Calculated properties

Task: estimate the GGA-PBEsol result for a (013)-oriented Sc7Ti4N12 surface (P-1, triclinic).
Answer: surface formation energy 1.29 J/m2

Q: What does r²SCAN give for zinc-blende GaAs (F-43m, cubic)?
A: The largest squared coupling factor of the longitudinal thickness mode is 0.4 %, the maximum longitudinal piezoelectric strain coefficient is 2.3 pC/N, the maximum longitudinal piezoelectric constant e33 is 0.28 C/m2, the largest transverse piezoelectric stress coefficient e31,f of a film clamped in plane is 0.24 C/m2, the highest longitudinal piezoelectric g constant is 19.0 mV m/N and the highest thin-film figure of merit for energy harvesting (e31,f²/ε) is 0.5 GPa.

Q: What does r²SCAN give for LiSrFeAs2 (Cccm, orthorhombic)?
A: The maximum magnetic moment on an individual atom is 3.06 μB, the saturation magnetization is 0.00 T, the magnitude of the spin polarisation P at the Fermi energy is 0.00 % and the E(lowest non-FM order) − E(FM) is -206.9 meV per magnetic atom.

Task: estimate the r²SCAN result for kyanite (Al2SiO5).
Answer: elastic shear modulus 134 GPa and Young's modulus of elasticity 327 GPa
In the lab, Al2SiO5 (P-1) shows a shear modulus of 96.6 GPa (kyanite, 298 K). In the lab, Al2SiO5 (sillimanite, Pnma) shows a Young's modulus of 235.9 GPa.

Task: estimate the r2SCAN+rVV10 result for Be3TeSe2 (P3_1, trigonal) (temperature: 300).
Answer: κL along the highest-κ direction at 300 K (r2SCAN, BTE) 37.04 W m⁻¹ K⁻¹, κL (avg., isotopically pure, 300 K, r2SCAN-BTE) 53.59 W m⁻¹ K⁻¹, relative weight of four-phonon processes in the scattering of heat-conducting phonons at 300 K (r2SCAN Boltzmann transport) 5.0 %, phonon mean free path at 50% cumulative lattice thermal conductivity at 300 K (BTE, r2SCAN) 219.1 nm, aa component of the lattice thermal conductivity tensor at 300 K (BTE with r2SCAN force constants) 37.04 W m⁻¹ K⁻¹ and lattice thermal cond. κ_latt ∥ b (T = 300 K, r2SCAN, Boltzmann eq.) 37.04 W m⁻¹ K⁻¹

Task: estimate the r²SCAN result for low-temperature phase MnBi (P63/mmc).
Answer: formation energy from the elements -0.04 eV atom⁻¹
Experimentally, it has a formation enthalpy of -19.61 kJ/mol (powder).

Q: What does r2SCAN+rVV10 give for Sm3Ni6Sb5 (P-6, hexagonal)?
A: The density is 8.49 g/cm^3, the decomposition energy ΔEd (compound minus competing phases) is 40 meV/atom and the total density of states (TDOS) at EF is 0.56 per eV per atom.

Q: What does r2SCAN+rVV10 give for NaInTe2 (I4/mcm)?
A: The static k value is 19.0.

Q: What does r²SCAN give for Pt2ZnGa2Ge (Pnma, orthorhombic)?
A: The formation energy from the elements is -0.52 eV atom⁻¹.

Q: What does r²SCAN give for HfTeS (P-3m1, trigonal)?
A: The magnetization M is 0.00 μB per atom.

Q: What does r²SCAN give for a (01-13)-oriented TlCoTe2 surface (P-3m1, trigonal)?
A: The surface formation energy is 0.29 J/m2.

Task: estimate the GGA-PBEsol result for Ba2Hg (I4/mmm, tetragonal).
Answer: V/N 42.5 Å^3/atom
When it is measured, the volume is 44.66 Å³/atom (diffraction).

Task: estimate the r²SCAN result for La8Pt3Te5 (R-3m, rhombohedral).
Answer: magnetization M 0.00 μB per atom

Q: What does r2SCAN+rVV10 give for a (11-23)-oriented Ca2PtInGaAs3 surface (P-6m2, hexagonal)?
A: The vacuum work function is 4.17 eV.

Q: What does HSE06 give for Hg3W4Mo2Se12 (C2/m, monoclinic)?
A: The calculated bandgap is 0.87 eV.

Q: What does r2SCAN+U give for a (100)-oriented PtTiO4 surface (I4_1md, tetragonal)?
A: The ionization potential is 6.95 eV.

Task: estimate the r2SCAN+rVV10 result for the (10-1) surface of Ag3SnGe3SiP6 (Cm) (remark: may be polar).
Answer: surface formation energy 1.10 J/m2

Q: What does r2SCAN+rVV10 give for HgIn2Se2Br3 (P-1, triclinic)?
A: The bulk modulus B is 14 GPa.

Q: What does GGA-PBEsol give for a (113)-oriented Li3NiIr5Zn surface (Cm, monoclinic) (nonmagnetic calculation)?
A: The surface formation energy is 2.05 J/m2.

Task: estimate the HSE06 result for BiFeO3 (Pna2_1, orthorhombic).
Answer: formation energy from the elements -1.43 eV atom⁻¹

Q: What does r²SCAN give for a (20-1)-oriented CsScHf3O8 surface (Cm, monoclinic)?
A: The surface formation energy is 0.78 J/m2.

Task: estimate the DD-RSH-CAM with spin-orbit coupling result for InGa2Al2Sb5 (C2).
Answer: calculated minimum direct energy gap less the fundamental gap with the dielectric-dependent range-separated hybrid DD-RSH-CAM 0.03 eV

Task: estimate the r2SCAN+rVV10 result for CsZnBi (P6_3/mmc, hexagonal).
Answer: density 5.90 g/cm^3, decomposition energy ΔEd (compound minus competing phases) -20 meV/atom, cohesive energy per atom 2.05 eV atom⁻¹ and total density of states (TDOS) at EF 0.02 per eV per atom

Q: What does Boltzmann equation in r2SCAN+rVV10 give for KBeAlAs2 (I-4m2, tetragonal) (temperature: 300)?
A: The direction-averaged lattice contribution to the thermal conductivity at 300 K from Boltzmann transport theory at the r2SCAN level is 4.08 W m⁻¹ K⁻¹, the smallest principal value of the lattice thermal conductivity tensor at 300 K from r²SCAN with van der Waals interactions is 1.45 W m⁻¹ K⁻¹, the lattice thermal conductivity anisotropy κ_max/κ_min at 300 K (dispersion-corrected r2SCAN) is 3.7, the mode-averaged phonon linewidth normalized by frequency at 300 K in r2SCAN with van der Waals corrections is 2.6 % and the coherence fraction κC/(κP + κC) at 300 K from r2SCAN BTE calculations is 3.11 %.